DFT results

When ScAg (Pm-3m) is measured, the volume is 19.86 Å³/atom (diffraction). With HSE06, we obtain for ScAg (space group Cmcm) an average volume per atom of 20.7 Å3/atom.
Calculations on GeLa3 (space group I4/mmm, #139) with BEEF-vdW yield an average volume per atom of 29.9 Å3/atom.
Measurements on Ba2Bi2O2Se3 (P21/c) find a volume of 26.45 Å³/atom (295 K, diffraction). Calculations on Ba2Bi2O2Se3 (space group C2/m) with LDA yield an average volume per atom of 25.4 Å3/atom.
With r2SCANh, we obtain for Ca6Se3O2 (space group C2/m) (+0.5% biaxial strain in the (001) plane) an average volume per atom of 22.8 Å3/atom.
With SCAN+rVV10, we obtain for YAuO2 (space group R-3m) an average volume per atom of 16.3 Å3/atom.
When unstrained InRh (Pm-3m) is measured, the volume is 16.32 Å³/atom (diffraction). With OFR2, we obtain for CsCl-type InRh (space group Pm-3m, #221) (biaxially strained by -1.6% in the (110) plane) an average volume per atom of 16.0 Å3/atom.
Calculations on MoS2Se2V (space group P3m1, #156) (pressurized to 3 GPa) with HSE06+D3(BJ) yield an average volume per atom of 16.8 Å3/atom.
Calculations on MgSeTe4Zn4 (space group Imm2, #44) (uniaxial [001] strain of +1.2%) with GGA-PBEsol yield an average volume per atom of 27.8 Å3/atom.